Simulation summary

Ni3V2O8 (space group Cmce)
functional: vdW-DF-cx
site-resolved spin magnetic moment of Ni: 1.44 μ_B
expt.: ordered moment = 2.28 μB (single crystal, for Ni, 0.1 K, single-crystal neutron diffraction)

Ni2Mo3O8 (space group P6_3mc, #186)
functional: DFT (LDA)
site-resolved spin magnetic moment of Ni: 1.22 μ_B
expt.: ordered moment = 1.47 μB (hexagonal, polar honeycomb M2Mo3O8 type, single crystal, for Ni, 2 K, single-crystal neutron diffraction)

LaNiO2 (space group P4/mmm)
functional: vdW-DF3-opt2
site-resolved spin magnetic moment of Ni: 0.61 μ_B

Nd3Ni13B2 (space group P6/mmm, #191)
functional: optB86b-vdW
remark: 4f moments left out
site-resolved spin magnetic moment of Ni: 0.25 μ_B

Ni3S2 (space group R32)
functional: revTPSS
site-resolved spin magnetic moment of Ni: 0.00 μ_B

cubic NiO
functional: r²SCAN+D4
site-resolved spin magnetic moment of Ni: 1.57 μ_B
expt.: ordered moment = 1.81 μB (single crystal, for Ni, spin moment gS, neutron diffraction)

CuAl2-type Zr2Ni
functional: revPBE
site-resolved spin magnetic moment of Ni: 0.00 μ_B

dwornikite (NiSO4·H2O)
functional: hybrid DFT (HSE06)
site-resolved spin magnetic moment of Ni: 1.75 μ_B

hexagonal NiS
functional: optB86b-vdW
site-resolved spin magnetic moment of Ni: 0.00 μ_B
expt.: ordered moment = 1.7 μB (nickel arsenide structure, for Ni, low-temperature antiferromagnetic phase)

Ba2NiWO6 (space group Fm-3m)
functional: AM05
site-resolved spin magnetic moment of Ni: 1.52 μ_B
expt.: ordered moment = 2.3 μB (perovskite, for Ni, neutron diffraction)

nickelphosphide (Ni3P)
functional: optB86b-vdW
site-resolved spin magnetic moment of Ni: 0.00 μ_B

Ni2ZrAl (space group Fm-3m)
functional: BLYP
site-resolved spin magnetic moment of Ni: 0.00 μ_B

NiSO4 (space group Cmcm, #63)
functional: r²SCAN+D4
site-resolved spin magnetic moment of Ni: 1.68 μ_B
expt.: ordered moment = 2.1 μB (orthorhombic, for Ni, 4.2 K)

columbite NiNb2O6
functional: PBE+U
site-resolved spin magnetic moment of Ni: 1.73 μ_B

γ-Ni
functional: r²SCAN0
site-resolved spin magnetic moment of Ni: 0.94 μ_B
expt.: ordered moment = 0.6 μB (for Ni, reduced to saturation at 0 K)

Heusler Ni2MnSn
functional: PBE0
site-resolved spin magnetic moment of Ni: 0.24 μ_B
site-resolved spin magnetic moment of Mn: 4.14 μ_B

NiCO3 (space group R-3c)
functional: rVV10
site-resolved spin magnetic moment of Ni: 1.55 μ_B
expt.: ordered moment = 1.9 μB (for Ni, at 4.5 K, by neutron diffraction, on a powder)

cubic antiperovskite MgNi3C
functional: DFT (r2SCAN)
site-resolved spin magnetic moment of Ni: 0.16 μ_B

CaCu5-type LaNi5 (space group P6/mmm, #191)
functional: PBE+D3
site-resolved spin magnetic moment of Ni: 0.35 μ_B

Ni2MnGa (space group Fm-3m)
functional: vdW-DF3-opt2
site-resolved spin magnetic moment of Ni: 0.36 μ_B
site-resolved spin magnetic moment of Mn: 3.25 μ_B
expt.: ordered moment = 0.24 μB (L2_1, for Ni, extrapolated to 0 K by fit, polarised neutron scattering), ordered moment = 3.86 μB (L2_1, for Mn)

CdCl2-type NiCl2 (space group R-3m, #166)
functional: MS2
site-resolved spin magnetic moment of Ni: 1.61 μ_B
expt.: ordered moment = 2.11 μB (for Ni)

ilmenite-type NiTiO3
functional: r²SCANh
site-resolved spin magnetic moment of Ni: 1.68 μ_B
expt.: ordered moment = 2.25 μB (powder, for Ni, neutron diffraction)

perovskite KNiF3
functional: r²SCANh
site-resolved spin magnetic moment of Ni: 1.73 μ_B
expt.: ordered moment = 2.2 μB (cubic, for Ni, 4.2 K)

TaNi3 (space group P2_1/m, #11)
functional: r²SCAN+D3
site-resolved spin magnetic moment of Ni: 0.00 μ_B